DFT results

We ran PBE on rock-salt PbSe (Fm-3m) and found that its average volume per atom is 30.0 Å3/atom. In experiments on it, the volume is 28.67 Å³/atom (298 K, diffraction).
We ran PBE on CNTaZr (P3m1) and found that its average volume per atom is 11.7 Å3/atom.
When Ca4P2O (I4/mmm) is calculated with r2SCAN+rVV10, the average volume per atom is 21.4 Å3/atom.
We ran PBEsol on Bi3Fe4SbTa4 (P-43m) and found that its average volume per atom is 17.8 Å3/atom.
When Al2BiO6Sc (P42/mcm) is calculated with PBEsol, the average volume per atom is 10.1 Å3/atom.
We ran MACE-MPA-0+D3(BJ) (machine-learned potential) on GaS (P-6m2) and found that its average volume per atom is 22.1 Å3/atom. Experimentally, GaS (P63/mmc) has a volume of 21.57 Å³/atom (diffraction).
We ran PET-MAD-S 1.6 (machine-learned potential) on ordered PbTe0.5Se0.5 (P4/mmm) and found that its average volume per atom is 32.5 Å3/atom.
When Sc4GaN5 (C2/m) is calculated with PBEsol, the average volume per atom is 10.8 Å3/atom.
We ran LDA on CN2NbTa2 (Amm2) and found that its average volume per atom is 11.3 Å3/atom.
We ran PBEsol on GeSeSn2Te2 (P3m1) and found that its average volume per atom is 27.8 Å3/atom.
We ran LDA on hexagonal K3Sb and found that its average volume per atom is 39.5 Å3/atom. When it is measured, the volume is 42.02 Å³/atom (diffraction).
We ran MACE-MPA-0 (machine-learned potential) on AlGaO4Zn (Cm) and found that its average volume per atom is 10.7 Å3/atom.